DFT results

When AuPdSrAs2 (P4/nmm, tetragonal) is calculated with r2SCAN meta-GGA, the distance between the nearest palladium and arsenic atoms is 2.48 Å, the distance between the nearest gold and arsenic atoms is 2.70 Å and the distance between the nearest strontium and arsenic atoms is 3.37 Å. In experiments on RhAl2C4O4Cl7 (P-1), the volume is 23.80 Å³/atom (diffraction). When RhAl2C4O4Cl7 (P-1, triclinic) is calculated with r2SCAN+rVV10, the average volume per atom is 21.8 Å3/atom. We ran r2SCAN meta-GGA on Y6Mg23Cu (Fm-3m) and found that its distance between the nearest yttrium and copper atoms is 2.81 Å and its nearest-neighbour spacing d(Mg–Mg) is 2.92 Å. When Zn4Sr3Ge2 (C2/m, monoclinic) is calculated with r2SCAN meta-GGA, the CIELAB lightness is 74, the a* is 3, the color parameter b* is 7 and the CIELAB chroma C* is 8.